Simulation summary

crystal  space group  system  experiment  functional  remark  result
orthorhombic Au5 Cr3  Cmmm  -  -  GGA-PBEsol  not the ground state  unit-cell parameter a 7.219 Å; cell length b 8.444 Å; lattice constant c 4.284 Å; ρ 14.51 g/cm³; average distance from each atom to its closest neighbor 2.739 Å; shortest center-to-vertex distance in the Cr coordination polyhedron 2.673 Å
NbPt2  Immm  -  a = 2.801, b = 3.951, c = 8.459 Å (diffraction, on the paper's own axes)  r²SCAN  -  unit-cell parameter a 2.807 Å; cell length b 3.971 Å; lattice constant c 8.518 Å; ρ 16.90 g/cm³; average distance from each atom to its closest neighbor 2.802 Å
cubic ordered Sr0.25Ca0.75O  Pm-3m  -  -  HSE  -  unit-cell parameter a 4.911 Å; ρ 3.811 g/cm³; average distance from each atom to its closest neighbor 2.456 Å
tetragonal manganese aluminum (MnAl)  P4/mmm  uniaxial strain ∥ [110]: +3%  unstrained MnAl (τ (L1_0), P4/mmm): density = 5.2 g/cm³; unstrained MnAl (τ, tetragonally distorted CsCl type, P4/mmm): a = 2.77, c = 3.54 Å  GGA-PBEsol  -  unit-cell parameter a 2.771 Å; lattice constant c 3.345 Å; ρ 5.297 g/cm³; average distance from each atom to its closest neighbor 2.553 Å; shortest center-to-vertex distance in the Mn coordination polyhedron 2.553 Å; longest Mn bond length in the first coordination shell 2.771 Å
monoclinic C18H14N2S4  P21/c  -0.5% (100) biaxial strain  C18H14N2S4 (P21/c): a = 8.506, b = 13.054, c = 7.966 Å (295 K, X-ray diffraction, on the paper's own axes)  r²SCAN+D3(BJ)  -  unit-cell parameter a 8.453 Å; cell length b 12.74 Å; lattice constant c 7.889 Å; ρ 1.551 g/cm³; average distance from each atom to its closest neighbor 1.250 Å; shortest center-to-vertex distance in the S coordination polyhedron 1.720 Å
monoclinic Au2 Pd6 Re1  C2/m  +0.5% (010) biaxial strain  -  r²SCAN  -  unit-cell parameter a 8.879 Å; cell length b 3.933 Å; lattice constant c 8.388 Å; ρ 14.60 g/cm³; average distance from each atom to its closest neighbor 2.730 Å; shortest center-to-vertex distance in the Pd coordination polyhedron 2.718 Å
orthorhombic B4 Co1 Fe2 Ni1  Amm2  -1% (010) biaxial strain  -  GGA-PBEsol  -  unit-cell parameter a 5.953 Å; cell length b 2.862 Å; lattice constant c 7.155 Å; ρ 7.425 g/cm³; average distance from each atom to its closest neighbor 1.933 Å; shortest center-to-vertex distance in the B coordination polyhedron 1.806 Å
hexagonal Ru2 Ta1  P6422  -  -  r²SCAN  -  unit-cell parameter a 4.828 Å; lattice constant c 6.811 Å; ρ 13.88 g/cm³; average distance from each atom to its closest neighbor 2.651 Å